Computed values

- (0001)-oriented trigonal Te surface (P3_121), 17.9 Å thick layer: r2SCAN+rVV10 workfunction 5.22 eV [experimental value: Te (P3121): work function 4.95 eV]
- MoCr2Si6 (C222), (001) surface, 19.3 Å film: LDA (remark: doubtful) workfunction 4.48 eV
- (0001)-oriented 4H hexagonal Ag surface, 4.8 Å thick layer: RPBE workfunction 4.37 eV [experimental value: Ag (fcc, Fm-3m): work function 4.31 eV (thermal work function)]
- (110)-oriented TiMg surface (Pm-3m), 14.1 Å thick layer: PBEsol workfunction 3.63 eV
- Ca2CuO3, (001) film, about 12 Å thick, with Sr for the outermost Ca: PBEsol workfunction 2.08 eV
- (010)-oriented TiMo2S4 surface (C2/m), 6.3 Å thick layer: r2SCAN workfunction 4.73 eV
- (11-20)-oriented Ag2CuAl surface (P3m1), 8.5 Å thick layer: PBE workfunction 4.35 eV
- CuO (P42/mmc), (101) surface, 5.1 Å film: PBE workfunction 5.62 eV [experimental value: CuO (C2/c): work function 5.34 eV (photoemission)]